Calculated properties

CuCo3S4 [I-42m, No. 121] / r2SCAN / density: 4.41 g/cm³ / cohesive energy: 4.19 eV/atom / states at Fermi level: 0.426 per eV per atom
L21 Co2NbAl / r2SCAN+rVV10 / largest atomic moment: 1.19 μB / magnetisation: 0.45 T / size of the spin polarisation at Fermi level: 100 % / lead of parallel spins over the best other order: 127 meV per magnetic atom [measured: ordered moment = 0.67 μB (for Co), saturation moment per atom = 0.338 μB (L2_1)]
rutile ZnF2 [P4_2/mnm, No. 136] / r2SCAN / energy of hydrolysis to HF: 0.24 eV per H₂O
CuMn7O12 [P1] / r2SCAN / net magnetic moment: 0.20 μB per atom
MnCl2 [I-42d, No. 122] / r2SCAN+U / density: 2.47 g/cm³ [measured: MnCl2 (scacchite, R-3m): density = 2.977 g/cm³ (298 K, specific gravity)]
Ti2B5 [C2/m, No. 12] / PBE / net magnetic moment: 0.00 μB per atom
Pb4O(PO4)2 [C2, No. 5] / PBE / theoretical band gap: 3.06 eV
imiterite (Ag2HgS2) [P2_1/c, No. 14] / r2SCAN+rVV10 / density: 7.88 g/cm³ / energy above competing phases: -4 meV/atom / cohesive energy: 2.81 eV/atom [measured: density = 7.85 g/cm³ (imiterite)]
YBO3 [Cmcm, No. 63] / HSE06 / theoretical band gap: 6.01 eV
LuTaRu6B [F-43m, No. 216] / r2SCAN / density: 12.66 g/cm³ / energy above competing phases: 113 meV/atom / cohesive energy: 6.52 eV/atom / states at Fermi level: 1.04 per eV per atom
YbMg2Sb2 [P-3m1] / HSE06 / theoretical least direct gap: 1.78 eV
hexagonal Na3Bi [P6_3/mmc, No. 194] / r2SCAN+rVV10 / volume: 30.3 Å³ per atom
Mn5Pd13Ge2 [Amm2, No. 38] / PBE / density: 9.93 g/cm³ / cohesive energy: 4.10 eV/atom / states at Fermi level: 0.26 per eV per atom
GdBe2 [Fd-3m] / PBE / largest atomic moment: 7.00 μB / magnetisation: 0.00 T / size of the spin polarisation at Fermi level: 0.0 % / lead of parallel spins over the best other order: -56 meV per magnetic atom
Li5SiP3 [Imm2, No. 44] / LAK / density: 1.80 g/cm³ / energy above competing phases: 8 meV/atom
VSCl [P-3m1, No. 164] / r2SCAN+rVV10 (remark: the magnetic order is undecided) / net magnetic moment: 0.67 μB per atom
TlLuF6 [P-6] / r2SCAN+rVV10 / net magnetic moment: 0.00 μB per atom
C15 PrPt2 / PBE / bulk modulus: 150 GPa
Ar2KVF6 [Fm-3m, No. 225], no spin / r2SCAN / density: 2.56 g/cm³ / cohesive energy: 3.54 eV/atom
Mn3Pt2Te6I2 [P-3m1, No. 164] / r2SCAN+rVV10 / formation energy: -0.50 eV per atom
Gd4NH4 [P-3m1] / r2SCAN / bulk modulus: 76 GPa
UOs2P2 [I4/mmm] / the learned potential PET-OMATPES, at its own relaxed structure and not DFT's / volume in a learned potential, at its own relaxed structure: 15.87 Å³ per atom / formation energy in a learned potential, at its own relaxed structures: -0.663 eV per atom / energy above rivals in a learned potential, at its own relaxed structures: 48 meV per atom
Li7Cd4Al2P7 [P1] / r2SCAN / volume: 18.2 Å³ per atom
Ag3SCl [Pm-3m] / r2SCAN / energy above competing phases: 90 meV/atom
Hf2GeH4 [I4/mcm, No. 140] / PBE / theoretical band gap: 0.00 eV
ordered Hf0.5Zr0.5S2 [Imma, No. 74] / r2SCAN+rVV10 / formation energy: -1.79 eV per atom
Fe3Co3Ge2 [P-4m2, No. 115] / r2SCAN+rVV10 / formation energy: -0.18 eV per atom
KMgAlH6 [P312, No. 149] / HSE06 / theoretical least direct gap: 4.16 eV / density: 1.35 g/cm³ / energy above competing phases: 15 meV/atom
half-Heusler LiZnP, start: r²SCAN / G₀W₀@r2SCAN / least direct gap by G0W0 from r2SCAN: 2.75 eV / excess of the least direct gap over the band gap by G0W0 from r2SCAN: 0.62 eV
Mg2CoH5 [I4mm] / DD-r2SCANH / excess of the least direct gap over the band gap by DD-r2SCANH: 1.56 eV
Ir2BeAl [P4/mmm, No. 123], temperature: 1600 / PET-MAD / mean linear thermal expansion from 300 K to 1600 K in dynamics under a universal potential: 9.5 10⁻⁶/K / largest less least expansion among the cell's axes, from 300 K to 1600 K, in dynamics under a universal potential: 0.0 10⁻⁶/K
Hf2MoRe3 [P6_3/mmc, No. 194] / PBE / net magnetic moment: 0.00 μB per atom